First-principles data

β-NaFeO2-type MgSiN2, +2.4% uniaxial deformation along [100] / PBEsol / static dielectric constant 9 [lab value: unstrained MgSiN2 (Pna21): static permittivity = 10 (powder)]
SrTlBr3 in R3c / PBEsol / static dielectric constant 9
ZrNa2O3 in C2/c, lattice fixed to that of Na2TiO3 / r2SCAN / static dielectric constant 6
TlLiNa2I4 in Cmmm / r2SCAN / static dielectric constant 14
SnHf3O8 in I-42m, (001) biaxial strain, ε = +1.2% / r2SCAN / static dielectric constant 120 [lab value: unstrained SnHf3O8 (alloy, Pbcn): static permittivity = 13 (dielectric measurement)]
BiZn2SbO6 in R-3 / PBEsol+U+D3(BJ) / static dielectric constant 45
NaGeCl3 in R3c, +2.25% biaxial strain in the (0001) plane / r2SCAN+D3(BJ)-ATM / static dielectric constant 5
Zn3MoN4 in Pmn21, -3% biaxial strain in the (001) plane, other dimensions held / PBEsol / static dielectric constant 13
Zn2Rb2OSe2 in C2/m, -1% uniaxial deformation along [100] / PBEsol / static dielectric constant 10
ZnSrSi2N4 in I-4 / PBEsol / static dielectric constant 15
Y2Ba2O5 in C2/m, -3% uniaxial deformation along [100] / PBEsol / static dielectric constant 17
RhNbGe in F-43m / PBEsol (remark: doubtful) / static dielectric constant 31
HfLaNO2 in I212121 / r2SCAN / static dielectric constant 43 [lab value: HfLaNO2 (Pnma): static permittivity = 30]
ST12 Si / PBEsol / static dielectric constant 25 [lab value: Si (Fd-3m): static permittivity = 11.8 (298 K)]
KSbO2 in C2/c / PBEsol / static dielectric constant 11
BiCaSrI in R3m / PBEsol (remark: doubtful) / static dielectric constant 15
KAgH2F4 in I422 / PBEsol / static dielectric constant 13
HfIn2MgO6 in R3 / PBEsol / static dielectric constant 15
Ga2STe2 in Cc / r2SCAN / static dielectric constant 11
wurtzite BeO, (10-10) biaxial strain, ε = +1% / r2SCAN / static dielectric constant 7 [lab value: unstrained BeO (P63mc): static permittivity = 6.7 (at 1 GHz)]
LiNbO3-type ZnGeO3 in R3c, +3.6% shear strain between [1-100] and [11-20] / r2SCAN / static dielectric constant 18
TaLi7O6 in R3, (0001) biaxial strain, ε = -1.2% / r2SCAN / static dielectric constant 12
HfSrO3 in R-3, (0001) biaxial strain, ε = +2% / PBEsol / static dielectric constant 14 [lab value: unstrained HfSrO3 (Pnma): static permittivity = 31 (ceramic, at 1 MHz)]
InAlN2 in P-4m2, +2% uniaxial deformation along [100] / r2SCAN / static dielectric constant 10